DFT results

IrNi (Cm); DFT-r2SCAN; V/N 13 A^3/atom
PuNiCeO₆ (P3̄1c); r2SCAN+U; V/N 13 A^3/atom
Pt₂Nb (I4/mmm); DFT-r2SCAN; V/N 16 A^3/atom [lab value: Pt2Nb (Immm): volume = 15.60 Å³/atom (diffraction)]
Hf₂CuF₁₁ (C2/c); DFT-r2SCAN; V/N 13 A^3/atom
C₁₄H₁₄BrNO₃ (P1̄); r2SCAN+rVV10; V/N 10 A^3/atom
CrZnAl2 (I-4m2); DFT-r2SCAN; V/N 15 A^3/atom
BiSrO₃ (C2/c); DFT-r2SCAN; V/N 16 A^3/atom [lab value: BiSrO3 (P21/c): volume = 15.38 Å³/atom (diffraction)]
NbMoNi6 (Pmm2); DFT-r2SCAN; V/N 12 A^3/atom